Computed values

formula & symmetry & lab value & functional & remark & Debye temperature from elastic wave velocities [K] \\
\hline
Pb$_{3}$ZnSTe$_{3}$ & Amm2 & - & DFT-PBEsol & - & 160.8 \\
V2Au & C2/m & - & DFT-PBEsol & - & 320.3 \\
SnPb & P4/mmm & - & LAK & - & 105.5 \\
MgCdO$_{2}$ & Pmmn & - & MACE-MPA-0 (machine-learned potential) & - & 472.8 \\
In$_{4}$NP$_{2}$Sb & P$\bar{4}$m2 & - & DFT-HSE06 & - & 275.5 \\
B7P2As3Sb2 & R3m & - & DFT-PBEsol & - & 649.5 \\
Sr$_{3}$Zn$_{2}$O$_{5}$ & Immm & - & DFT-PBEsol & - & 421.6 \\
Ga$_{5}$As$_{4}$Sb & Cm & - & GFN1-xTB (tight binding) & - & 264.5 \\
HfRh$_{2}$Pd & P4/mmm & - & DFT-PBEsol & - & 394.5 \\
Ba$_{4}$SbTe$_{2}$I & I4/mmm & - & DFT-PBEsol & - & 166.6 \\
KCdSbI$_{5}$Br & P1 & - & DFT-PBEsol & - & 93.70 \\
CsRb2InBr2Cl2 & P2/m & - & DFT-PBEsol & - & 137.1 \\
MgZn$_{2}$Ga$_{2}$O$_{6}$ & R3m & - & DFT-PBEsol & - & 457.0 \\
TiCu$_{2}$Si & P4/mmm & - & DFT-HSE06 & doubtful: it relaxed to a cell whose proportions differ from the given one's by over 8% & 428.8 \\
SnSi3CGe3 & P3m1 & - & DFT-PBEsol & - & 433.2 \\
Sc3CuGaAl2Ge2 & Amm2 & - & DFT-PBEsol & - & 445.4 \\
In$_{3}$PAs$_{2}$ & Cmc2$_{1}$ & - & DFT-PBEsol & - & 249.5 \\
ZnPtNi2N & P4/mmm & - & DFT-r2SCAN & - & 349.3 \\
LiInSe$_{2}$ & P$\bar{4}$m2 & LiInSe2 (Pna21): Debye temperature = 265 K (calorimetric, adiabatic microcalorimetry from 2 K) & DFT-PBEsol & - & 197.4 \\
HgZn$_{4}$Te$_{4}$S & I$\bar{4}$ & - & PET-OMAD-S (machine-learned potential) & - & 206.0 \\
TlIn$_{4}$Cl$_{2}$Br$_{3}$ & C2/m & - & DFT-PBEsol & - & 115.6 \\
K$_{2}$BeGeCl$_{6}$ & R3 & - & DFT-PBEsol & - & 131.5 \\
Ba4TeSe3 & R-3m & - & DFT-PBEsol & - & 202.6 \\
SnGe$_{3}$S$_{2}$Se$_{2}$ & R3m & - & DFT-r2SCAN & doubtful: it relaxed to a cell whose proportions differ from the given one's by over 8% & 220.6 \\